DFT results

PET-MAD-S 1.6 (machine-learned potential) gives Ge₂LaPd₂ [#139] (at a pressure of 2 GPa) an average volume per atom of 18.9 Å³ per atom.
CHGNet 0.3.0 (machine-learned potential) predicts that ordered In₀.₂Ga₀.₈P [#160] (at a pressure of 1 GPa) has an average volume per atom of 21.4 Å³ per atom.
GFN1-xTB (tight binding) predicts that GeSn₂ [#119] has an average volume per atom of 30.1 Å³ per atom.
PET-MAD-S 1.6 (machine-learned potential) gives ordered Sn₀.₅Ge₀.₅ [#216] an average volume per atom of 29.1 Å³ per atom.
PBE predicts that Se₅TaV [#107] has an average volume per atom of 37.9 Å³ per atom.
r2SCAN predicts that Ti2CN [Cmmm] has an average volume per atom of 9.8 Å³ per atom.
PBEsol predicts that Co₆Ge₅SiZr [#187] (uniaxial [1-100] strain of +1.5%) has an average volume per atom of 12.8 Å³ per atom.
PBE gives Cd [R-3m] an average volume per atom of 23.6 Å³ per atom. Measurements on Cd (P63/mmc) find a volume of 21.59 Å³/atom (diffraction).
PBEsol gives Cd₃Ta [#221] (+0.5% biaxial strain parallel to (001)) an average volume per atom of 18.8 Å³ per atom.
MACE-MPA-0 (machine-learned potential) gives ordered Ta₀.₂₅Nb₀.₇₅Co₂ [#115] (-1% biaxial strain parallel to (001)) an average volume per atom of 12.7 Å³ per atom.
PBEsol predicts that HfO2 [P42/nmc] (+1.6% uniaxial strain along [100]) has an average volume per atom of 11.0 Å³ per atom. In experiments on unstrained HfO2 (P21/c), the volume is 11.53 Å³/atom (diffraction).
revPBE+D3(BJ) gives ordered AlAs₀.₅Sb₀.₅ [#160] (+1.6% biaxial strain parallel to (10-10)) an average volume per atom of 25.8 Å³ per atom.